With rev-vdW-DF2, we obtain for BaMgSn [P4/nmm] a density of 4.76 g/cm³, an energy above competing phases of -71 meV/atom and a states at Fermi level of 0.11 per eV per atom.
With phonons at Γ and the response to a field (r²SCAN+rVV10), we obtain for Pt4SnGe3Te4 [R3] (temperature: 300, bands: hse06, carriers: holes, doping: 19) a static permittivity, as AMSET was given it of 33.7 and a polar phonon's effective energy of 22 meV.
Calculations on BaMgZnP<sub>2</sub> [P3m1] (carriers: electrons) with full matrix elements in PBEsol, on HSE06's bands yield an electron mobility from full matrix elements of 74 cm²/(V s).
Calculations on Be<sub>4</sub>Sc<sub>2</sub>CO<sub>2</sub>N<sub>2</sub> [I4/mmm] (temperature: 300) with Boltzmann equation in PET-MAD, on a structure that the potential relaxed and DFT didn't yield a share of the lattice thermal conductivity that is tunnelling between modes at 300 K by the Boltzmann equation in a learned potential of 1.36 %, a share of the heat-carrying phonons' scattering that is by four-phonon collisions at 300 K by the Boltzmann equation in a learned potential of 7.2 %, a free path beyond which half of the heat is carried at 300 K by the Boltzmann equation in a learned potential of 23.9 nm, a lattice thermal conductivity along a at 300 K by the Boltzmann equation in a learned potential of 35.98 W/(m K), a lattice thermal conductivity along b at 300 K by the Boltzmann equation in a learned potential of 35.98 W/(m K) and a lattice thermal conductivity along c at 300 K by the Boltzmann equation in a learned potential of 11.41 W/(m K).
With r²SCAN, we obtain for Zr3GeO8 [I-42m] a density of 5.97 g/cm³, an energy above competing phases of 2 meV/atom and a cohesive energy of 6.91 eV/atom.
Calculations on the (201) surface of Li<sub>3</sub>Mg<sub>2</sub>In<sub>3</sub> [P-4m2] with r²SCAN yield a surface energy of 0.55 J/m².
With r²SCAN+rVV10, we obtain for BiSb2Te [R3m] a formation energy of 0.00 eV per atom.
With Boltzmann equation in PET-MAD, on a structure that the potential relaxed and DFT didn't, we obtain for KAgAl<sub>2</sub>S<sub>4</sub> [Pbca] (temperature: 300) a share of the lattice thermal conductivity that is tunnelling between modes at 300 K by the Boltzmann equation in a learned potential of 61.34 %, a share of the heat-carrying phonons' scattering that is by four-phonon collisions at 300 K by the Boltzmann equation in a learned potential of 14.6 %, a free path beyond which half of the heat is carried at 300 K by the Boltzmann equation in a learned potential of 1.1 nm, a lattice thermal conductivity along a at 300 K by the Boltzmann equation in a learned potential of 0.68 W/(m K), a lattice thermal conductivity along b at 300 K by the Boltzmann equation in a learned potential of 0.48 W/(m K) and a lattice thermal conductivity along c at 300 K by the Boltzmann equation in a learned potential of 0.54 W/(m K).
Calculations on Cs<sub>2</sub>InGaTe<sub>4</sub> [Cc] with Boltzmann equation in r²SCAN+rVV10 yield a share of the lattice thermal conductivity that is tunnelling between modes in r2SCAN with dispersion forces at 300 K of 48 %, a ratio of the best direction's lattice thermal conductivity to the worst's at 300 K by the Boltzmann equation in r2SCAN of 1.69, a lattice thermal conductivity in its worst direction at 300 K by the Boltzmann equation in r2SCAN of 0.18 W/(m K), a mean width of the phonons, as a share of their frequency, in r2SCAN with dispersion forces at 300 K of 6.0 % and a mean lattice thermal conductivity at 300 K by the Boltzmann equation in r2SCAN of 0.26 W/(m K).
Calculations on ZnInPS [R3m] (temperature: 300) with Boltzmann equation in r²SCAN+rVV10 yield a mean lattice thermal conductivity in r2SCAN with dispersion forces at 300 K of 15.4 W/(m K), a lattice thermal conductivity in its worst direction at 300 K by the Boltzmann equation in r2SCAN of 14.73 W/(m K), a ratio of the best direction's lattice thermal conductivity to the worst's at 300 K by the Boltzmann equation in r2SCAN of 1.14, a mean width of the phonons, as a share of their frequency, at 300 K by the Boltzmann equation in r2SCAN of 1.93 % and a share of the lattice thermal conductivity that is tunnelling between modes at 300 K by the Boltzmann equation in r2SCAN of 0.72 %.
With HSE, we obtain for Rb<sub>2</sub>HgZn<sub>2</sub>GeTe<sub>6</sub> [P2<sub>1</sub>] a theoretical least direct gap of 0.89 eV.
With r²SCAN, we obtain for LuCuO2 [R-3m] an electronic permittivity by r2SCAN of 4.80.
With r²SCAN, we obtain for Y<sub>2</sub>Ti<sub>3</sub>O<sub>9</sub> [Pnma] a formation energy of -3.53 eV per atom.
With r²SCAN+rVV10, we obtain for ScSiS3 [P-31m] a volume of 21.4 Å³ per atom.
Calculations on SbSiTe₃ [#163] with HSE06+D3 yield a magnetic moment of 0.00 μB per atom.
With r²SCAN, we obtain for LiAuGe<sub>2</sub>Cl<sub>6</sub> [P1] a volume of 28.1 Å³ per atom.
Calculations on Cs<sub>2</sub>SrSiS<sub>4</sub> [P2<sub>1</sub>/c] with r²SCAN yield a shear modulus of 12 GPa and a Young's modulus of 31 GPa.
With r²SCAN, we obtain for the (001) surface of SmHgW<sub>2</sub>O<sub>8</sub> [P-1] a surface energy of 0.45 J/m².
Calculations on Ni<sub>4</sub>VO<sub>4</sub>(PO<sub>4</sub>)F<sub>2</sub> [Cc] with r²SCAN+U yield a formation energy of -1.98 eV per atom.
With r²SCAN+U, we obtain for Th<sub>2</sub>Ti<sub>2</sub>O<sub>7</sub> [Fd-3m] a bulk modulus of 194 GPa.
With r²SCAN, we obtain for HgZnTe2 [Pna21] a formation energy of -0.37 eV per atom.
Calculations on MoIr<sub>2</sub> [Pmmn] with r²SCAN yield a magnetic moment of 0.00 μB per atom.
Calculations on Yb<sub>2</sub>Al<sub>2</sub>O<sub>5</sub> [Pnma] with r²SCAN yield a density of 7.75 g/cm³, an energy above competing phases of 66 meV/atom and a cohesive energy of 6.05 eV/atom.
With Boltzmann equation in r²SCAN, we obtain for Ce<sub>2</sub>Ta<sub>3</sub>Nb<sub>3</sub>S<sub>12</sub> [R32] (temperature: 300) a mean width of the phonons, as a share of their frequency, in r2SCAN at 300 K of 0.3 % and a share of the lattice thermal conductivity that is tunnelling between modes at 300 K by the Boltzmann equation in r2SCAN of 1.02 %.
With HSE, we obtain for LuN [Fm-3m] a theoretical least direct gap of 1.63 eV, a theoretical band gap with spin-orbit coupling of 0.84 eV, a density of 11.66 g/cm³ and an energy above competing phases of -668 meV/atom. Experiment gives LuN (Fm-3m) a smallest direct gap of 1.6 eV (optical interband edge), a band gap of 1.6 eV (rock-salt) and a density of 11.6 g/cm³.
Calculations on PbLuMn2Te8 [P4mm] with GGA-PBEsol yield a magnetic moment of 0.00 μB per atom.
With r²SCAN, we obtain for YGe<sub>3</sub> [Cmcm] a volume of 20.7 Å³ per atom.
With r²SCAN, we obtain for Ti7Al [P-6m2] a formation energy of -0.11 eV per atom.
Calculations on SnSe [P213] with r²SCAN yield a formation energy of -0.41 eV per atom. When SnSe (Pnma) is measured, the formation enthalpy is -21.5 kcal/mol, or -0.466 eV/atom (298 K).
Calculations on W<sub>3</sub>ReC<sub>4</sub> [P-6m2] with r²SCAN yield a volume of 10.3 Å³ per atom.
With HSE, we obtain for Mg<sub>2</sub>HgAs<sub>2</sub> [I4<sub>1</sub>/acd] a theoretical least direct gap of 0.82 eV.
With optB86b-vdW, we obtain for TaSe<sub>2</sub> [R-3m] a magnetic moment of 0.00 μB per atom.